triclinic WSCl$_{4}$ (tungsten thiotetrachloride) (space group #2) by rVV10 → volume 25.6 Å³ per atom [measured: volume = 26.27 Å³/atom (diffraction)]
Y2BiTe (space group R-3m) by DFT-r2SCAN → volume 30.5 Å³ per atom
BaRhNiGa2 (space group I-4m2) by PET-OMat-S (machine-learned potential) → Hill shear modulus 23.89 GPa, Young's modulus E in the Hill approximation 62.23 GPa, second-order elastic constant C$_{11}$ 96.31 GPa, second-order elastic constant C$_{12}$ 37.95 GPa, second-order elastic constant C$_{13}$ 44.49 GPa, second-order elastic constant C$_{33}$ 51.45 GPa
cubic Ge1 Ni7 (space group #225), +2.4% (001) biaxial strain by PET-OMat-S (machine-learned potential) (remark: without LO-TO splitting) → highest Γ-point phonon frequency 292 cm^-1
monoclinic Al1 S2 Sb3 Se2 Te2 (space group #8) by HSE06+D3(BJ) → theoretical direct band gap 1.382 eV
tetragonal Co2 In2 Sr1 (space group #139) by DFT-HSE06 → lowest ω$_{opt}$(Γ) (< 0 if imaginary) 68.13 cm^-1
RuAl2 (space group Fddd), -0.5% biaxial strain in the (100) plane by DFT-PBEsol → elastic strain energy 0.875 meV per atom, ⟨σ$_{∥}$⟩ (tension positive) -2.065 GPa
rhombohedral Cs1 H2 K1 Pt1 (space group #160) by DFT-HSE06 → theoretical band gap 3.17 eV
NaCl (space group P42/mnm) by AM05 → theoretical band gap 4.95 eV [measured: NaCl (Fm-3m): band gap = 8.75 eV (at an uncertain temperature)]
SrPtGa (space group P-6m2) by r²SCAN+SOC → average DOS within approximately ±0.2 eV of the Fermi level 0.541 states/eV per atom, avg. Fermi velocity v$_{F}$ 5.844 10⁵ m/s
monoclinic Ba1 Bi2 S5 Sr1 (space group #8) by DFT-PBEsol → hole effective mass m$_{h}$* harmonically averaged over directions 0.340 m_0, Hill shear modulus 19.01 GPa, Young's modulus E in the Hill approximation 50.91 GPa, frequency of the highest optical mode at Γ in the computed cell 271.0 cm^-1, energy relative to the composition-weighted average of Ba$_{2}$Bi$_{2}$S$_{5}$ and Sr$_{2}$Bi$_{2}$S$_{5}$ in their C2/m forms 2.981 meV per atom, isotropic Poisson ratio (VRH) 0.339
hexagonal LiZnP (lithium zinc phosphide) (space group #186) by HLE16 → relative permittivity ε$_{r}$ (electronic contribution, averaged over directions) 8.537, polarization-averaged long-wavelength refractive index 2.922, extraordinary minus ordinary refractive index 0.075
monoclinic Hf1 Mg1 O5 Si1 (space group #9), fixed MgTiSiO$_{5}$ cell by DFT-r2SCAN → relative permittivity ε$_{r}$ (electronic contribution, averaged over directions) 3.241, polarization-averaged long-wavelength refractive index 1.800
cubic ordered Ba$_{0.25}$Sr$_{0.75}$Te (space group #221) by PBEsol on HSE06 bands+SOC → one-third of the trace of the electron mobility tensor at 300 K 56.14 cm2/V·s, hole mobility μ$_{h}$ at 300 K (averaged over directions) 40.58 cm2/V·s
tetragonal Ir3 Mn1 V2 (space group #123) by vdW-DF (remark: doubtful) → average DOS within approximately ±0.4 eV of the Fermi level 1.164 states/eV per atom, DOS spin polarization near E$_{F}$ -29.87 %, maximum spin magnetic moment on a single atom 3.459 μB
Ca2HfZrAs4 (space group P2/m) by DFT-HSE06 → elastic-constant Debye temperature T$_{D}$ 349.4 K
BiO2 (space group C2/c) by BEEF-vdW → volume 15.2 Å³ per atom [measured: volume = 13.98 Å³/atom (diffraction)]
BeSiN2 (space group I-42d) by DFT-r2SCAN → theoretical density 3.132 g/cm³, mean NN distance 1.714 Å, unit-cell edge length a 6.952 Å, c-axis length 5.714 Å, mean bond length at the Si site for 2-fold coordination 1.730 Å [measured: BeSiN2 (wurtzite, P63mc): density = 3.12 g/cm³ (pycnometric)]
orthorhombic In3 Zr5 (space group #65), fixed Ti$_{5}$In$_{3}$ cell by PET-OMat-S (machine-learned potential) (remark: without LO-TO splitting) → highest Γ-point phonon frequency 254 cm^-1
trigonal Ag1 Ir1 S2 (space group #164) by DFT-PBEsol → Hill shear modulus 14.05 GPa, Young's modulus E in the Hill approximation 40.56 GPa, second-order elastic constant C$_{11}$ 188.8 GPa, second-order elastic constant C$_{12}$ 93.17 GPa, second-order elastic constant C$_{13}$ 93.13 GPa
CuGaSe2 (space group P-4m2) by mBEEF → volume 22.0 Å³ per atom [measured: CuGaSe2 (I-42d): volume = 21.76 Å³/atom (293 K, diffraction)]
orthorhombic C3 Nb1 Ta1 Ti1 (space group #44) by DFT-HSE06 → average DOS within approximately ±0.4 eV of the Fermi level 0.246 states/eV per atom
tetragonal La1 Pb2 (space group #141) by GAM → volume 36.9 Å³ per atom
orthorhombic NaAuO$_{2}$ (sodium aurate) (space group #63) by DD-r²SCANH → theoretical direct band gap 4.084 eV
tetragonal Ag1 Rh2 Ru1 (space group #123) by MACE-MPA-0 (machine-learned potential) → volume 14.9 Å³ per atom
tetragonal Al1 Ge2 La1 Ru2 (space group #99) by r²SCAN+rVV10 → average DOS within approximately ±0.2 eV of the Fermi level 0.555 states/eV per atom
monoclinic Ca4 Sc1 Se6 Y1 (space group #12) by WC → average DOS within approximately ±0.4 eV of the Fermi level 0.388 states/eV per atom
triclinic Ag1 As1 Ge1 P2 Si1 (space group #1) by DFT-PBEsol → theoretical density 4.614 g/cm³, mean NN distance 2.311 Å, unit-cell edge length a 6.725 Å, b 6.734 Å, c-axis length 6.795 Å, mean bond length at the P site for 4-fold coordination 2.349 Å
monoclinic Cu1 La1 S3 Sn1 (space group #11) by DFT-PBEsol → theoretical density 5.071 g/cm³, mean NN distance 2.466 Å, unit-cell edge length a 4.036 Å, b 10.78 Å, c-axis length 6.597 Å, ∠(a, c) of the conventional cell 107.7 deg
orthorhombic Cu1 In3 La4 (space group #25), uniaxial strain ∥ [010]: +1% by DFT-r2SCAN → maximum distance from La to its first-shell neighbors 3.999 Å, average lateral strain -0.369 %
tetragonal Br2 Cl2 Cs1 Mg1 Rb1 (space group #107) by DFT-PBEsol → formation energy per atom -1.93 eV/atom
orthorhombic tridymite (silica) (space group #20) by DFT-r2SCAN → lowest ω$_{opt}$(Γ) (< 0 if imaginary) 51.47 cm^-1